First-principles data

AgCNS [Pnnm], (001)-plane biaxial strain: -1.5% by DFT-HSE06 → calculated band-gap energy 3.46 eV [observed: AgCNS (C2/c): band gap = 3.4 eV (powder, nanostructure, diffuse reflectance)]
H2SeSr2 [I4/mmm], [110], [001] shear strain component = +6.75% by DFT-HSE06 → calculated band-gap energy 3.13 eV
RbScO2 [P63/mmc], at 3 GPa by evGW0@PBEsol → calculated band-gap energy 5.80 eV
Ca3Cd2Cu2As4 [P-3m1] by DFT-HSE06 → calculated band-gap energy 0.95 eV
WRuAg2 [Cmcm], on the lattice of WRuIr2 by DFT-r2SCAN → calculated band-gap energy 0.00 eV
HfSH2 [Pmn21] by GW (G0W0@HSE06) → calculated band-gap energy 1.03 eV
AlNaS2 [P-3m1] by vdW-DF-C09 → calculated band-gap energy 2.65 eV
TaWSi2 [Amm2] by DFT-HSE06 → calculated band-gap energy 0.00 eV
Ni3Pt [R-3m], [1-100], [0001] shear strain component = +3% by HISS (remark: doubtful: the cell isn't fully relaxed) → calculated band-gap energy 0.00 eV
ordered Hg0.25Zn0.75Se [P3m1], using the HgZn3S4 cell parameters by PBEsol+U → calculated band-gap energy 0.81 eV
HgZn3S3Te [R3m], -1.6% uniaxial strain along [1-100] by r2SCANh+SOC (remark: doubtful) → calculated band-gap energy 0.15 eV
CuGaMg4 [I422] by MS-B86bl → calculated band-gap energy 0.00 eV
Br2F4GeRb2 [I4/mmm] by B3PW91 → calculated band-gap energy 5.63 eV
Pb3SeTe2 [P-3m1] by DFT-HSE06 → calculated band-gap energy 0.92 eV
OPb3Sn [Pm-3m] by rMS-RPBEl → calculated band-gap energy 0.00 eV
Zr2SiAsTe2 [P-4m2] by DFT (LDA) → calculated band-gap energy 0.00 eV